{"compound": "Nb2C", "space_group": "P-3m1", "method": "PBE+rVV10L", "electronic density of states near the Fermi level (within about 0.2 eV) [states/eV per atom]": 0.451, "Fermi-surface average of vF [10⁵ m/s]": 3.046}
{"compound": "LiGa3", "space_group": "Pm-3m", "method": "LDA", "electronic density of states near the Fermi level (within about 0.2 eV) [states/eV per atom]": 0.318, "Fermi-surface average of vF [10⁵ m/s]": 13.03}
{"compound": "Nb3WAl2C2", "space_group": "P3m1", "method": "WC", "electronic density of states near the Fermi level (within about 0.2 eV) [states/eV per atom]": 0.370}
{"compound": "purple plague (AuAl2)", "space_group": "Fm-3m", "system": "(110) in-plane biaxial strain of +1.6%", "method": "PBEsol", "electronic density of states near the Fermi level (within about 0.2 eV) [states/eV per atom]": 0.307, "Fermi-surface average of vF [10⁵ m/s]": 10.61, "free-carrier plasma energy averaged over all directions [eV]": 7.555, "ρ0λ averaged over transport directions [10⁻¹⁶ Ω m²]": 10.12, "E_strain [meV atom⁻¹]": 4.337, "average in-plane stress (σxx + σyy)/2 (tensile > 0) [GPa]": 2.511}
{"compound": "β-brass (CuZn)", "space_group": "Pm-3m", "system": "under 4 GPa pressure", "method": "RPBE", "electronic density of states near the Fermi level (within about 0.2 eV) [states/eV per atom]": 0.254, "Fermi-surface average of vF [10⁵ m/s]": 13.42, "free-carrier plasma energy averaged over all directions [eV]": 9.588, "ρ0λ averaged over transport directions [10⁻¹⁶ Ω m²]": 7.251}
{"compound": "C54 TiSi2", "system": "(001) in-plane biaxial strain of -1%", "method": "BLYP", "electronic density of states near the Fermi level (within about 0.2 eV) [states/eV per atom]": 0.393, "E_strain [meV atom⁻¹]": 2.526, "average in-plane stress (σxx + σyy)/2 (tensile > 0) [GPa]": -2.662}
{"compound": "hexagonal MgB2", "method": "r2SCAN", "electronic density of states near the Fermi level (within about 0.2 eV) [states/eV per atom]": 0.219, "Fermi-surface average of vF [10⁵ m/s]": 8.727, "G_Hill [GPa]": 129.0, "aggregate Young's modulus Y (VRH) [GPa]": 302.3, "c11 [GPa]": 455.1, "c12 [GPa]": 40.58, "measured": "shear modulus 115.6 GPa (polycrystal, 295 K, resonant ultrasound spectroscopy), Young's modulus 272.5 GPa (ceramic, resonant ultrasound spectroscopy)"}
{"compound": "antiperovskite Ni3InN", "method": "AM05", "electronic density of states near the Fermi level (within about 0.2 eV) [states/eV per atom]": 0.363}
{"compound": "BP", "space_group": "P-6m2", "method": "GFN1-xTB (tight binding)", "remark": "doubtful: it relaxed to a cell whose proportions differ from the given one's by over 8%", "electronic density of states near the Fermi level (within about 0.2 eV) [states/eV per atom]": 0.421, "Fermi-surface average of vF [10⁵ m/s]": 10.13, "relative energy vs. the sphalerite-type polymorph [meV atom⁻¹]": 1162}
{"compound": "fluorite-type AuIn2", "system": "under 2 GPa pressure", "method": "WC+SOC", "electronic density of states near the Fermi level (within about 0.2 eV) [states/eV per atom]": 0.341, "Fermi-surface average of vF [10⁵ m/s]": 11.10}
{"compound": "ZrNbCN", "space_group": "I41md", "method": "r2SCAN", "electronic density of states near the Fermi level (within about 0.2 eV) [states/eV per atom]": 0.305}
{"compound": "B2 ScRu", "space_group": "Pm-3m", "method": "PBEsol", "electronic density of states near the Fermi level (within about 0.2 eV) [states/eV per atom]": 0.909, "Fermi-surface average of vF [10⁵ m/s]": 5.298, "G_Hill [GPa]": 56.98, "aggregate Young's modulus Y (VRH) [GPa]": 152.5, "c11 [GPa]": 255.8, "c12 [GPa]": 107.3, "measured": "Young's modulus 155 GPa (B2)"}
{"compound": "bcc Rb", "method": "PBEsol", "electronic density of states near the Fermi level (within about 0.2 eV) [states/eV per atom]": 0.892, "Fermi-surface average of vF [10⁵ m/s]": 7.308}
{"compound": "TaVC2", "space_group": "P-6m2", "method": "PBEsol", "electronic density of states near the Fermi level (within about 0.2 eV) [states/eV per atom]": 0.559, "Fermi-surface average of vF [10⁵ m/s]": 4.536, "free-carrier plasma energy averaged over all directions [eV]": 5.465, "ωp (basal plane) [eV]": 4.684, "ħω_p,c [eV]": 6.761, "ρ0λ averaged over transport directions [10⁻¹⁶ Ω m²]": 8.489}
{"compound": "YAl2Si2", "space_group": "P-3m1", "method": "vdW-DF-C09", "electronic density of states near the Fermi level (within about 0.2 eV) [states/eV per atom]": 0.328}
{"compound": "PtCu2Al", "space_group": "Fm-3m", "method": "PBEsol", "electronic density of states near the Fermi level (within about 0.2 eV) [states/eV per atom]": 0.316, "Fermi-surface average of vF [10⁵ m/s]": 10.30}